DFT results

rhombohedral Al4CdP4Te (R3m) | r²SCAN | hole effective mass (harmonic mean over directions): 0.410 m₀
tetragonal HgS (P4_2/mnm) | PET-OMAD-S (machine-learned potential) | maximum phonon frequency at Γ (simulation cell): 292.8 cm-1
tetragonal In2Zn2CoPdTi2 (P-4m2) | r²SCAN | volume per atom: 16 Å³ per atom
trigonal ordered Ti0.25Zr0.75S0.25Se1.75 (P3m1), -0.5% biaxial strain in the (0001) plane | LDA | density of states within about 0.4 eV of the Fermi energy: 0.236 states/eV per atom | energy difference ΔE with respect to the unstrained lattice: 0.478 meV atom⁻¹ | average in-plane stress (tensile positive): -0.691 GPa
rhombohedral MgSiS3 (R-3) | rVV10 | softest optical mode frequency at q = 0 (negative if unstable): 144.2 cm-1
orthorhombic ordered In0.5Al0.5P (Pmn2_1) | r²SCAN+D3(BJ)+SOC | volume per atom: 23 Å³ per atom
Ti2Co2Cu (Immm) | PET-OMat-S (machine-learned potential) | incompressibility: 155 GPa
orthorhombic AgNa2Br3 (Immm) | GGA-PBEsol (remark: without LO-TO splitting) | ω_max(Γ): 164 cm-1
tetragonal ZnBeSi2Sb4 (I-4) | WC | hole effective mass (harmonic mean over directions): 0.142 m₀
MnP-type PdSi (Pnma), -2% biaxial strain in the (001) plane | HSE06 | softest optical mode frequency at q = 0 (negative if unstable): 98.45 cm-1
tetragonal Ga2AgHf (P4/mmm) | HSE06 (remark: without LO-TO splitting) | ω_max(Γ): 197 cm-1
rhombohedral ordered PbS0.2Se0.4Te0.4 (R3m) | HSE06 | formation energy from the elements: -0.5 eV atom⁻¹
monoclinic Zn6NbZrY4 (C2/m) | SG4 | density of states within about 0.4 eV of the Fermi energy: 0.852 states/eV per atom
2H-GaP, -1.5% biaxial strain in the (11-20) plane | LDA | volume per atom: 20 Å³ per atom [lab value: unstrained GaP (F-43m): volume = 20.24 Å³/atom (diffraction)]
cubic ZnCo2Nb (Fm-3m), +2.4% biaxial strain in the (001) plane, other dimensions held | r²SCAN | density of states within about 0.2 eV of the Fermi energy: 0.549 states/eV per atom | ⟨v_F⟩: 2.868 10⁵ m/s | spin polarisation in the vicinity of the Fermi level: 42.25 % | largest local spin magnetic moment μ_spin: 0.874 μB | energy difference ΔE with respect to the unstrained lattice: 18.48 meV atom⁻¹ | average in-plane stress (tensile positive): 9.123 GPa
orthorhombic ordered Ba0.5Sr0.5AgP0.5As0.5 (Imm2) | GGA-PBEsol | incompressibility: 57 GPa
LuCuGa (P63/mmc) | r²SCAN | volume per atom: 18 Å³ per atom
Zn2STe (P3m1) | Stillinger-Weber (force field) | volume per atom: 24 Å³ per atom
WV3S8 (P-6m2) | HSE06+D3(BJ) | softest optical mode frequency at q = 0 (negative if unstable): 25.53 cm-1
rhombohedral NiTiSi4 (R-3m), +1.5% uniaxial strain along [11-20], other dimensions held | LDA | computed electronic band gap: 0.0 eV
trigonal ordered In0.375Ga0.625Se0.625S0.375 (P3m1), at 4 GPa | HISS | computed electronic band gap: 1.7 eV
tetragonal SnSrN2 (I-42d) | mBJ | hole effective mass (harmonic mean over directions): 1.274 m₀
tetragonal Al2Cu2Ti (I4/mmm) | SCAN+rVV10 | formation energy from the elements: -0.3 eV atom⁻¹
tetragonal Cu2BaS2 (I4_1/amd) | r²SCAN+D3(BJ) | volume per atom: 24 Å³ per atom [lab value: Cu2BaS2 (Pnma): volume = 19.67 Å³/atom (diffraction)]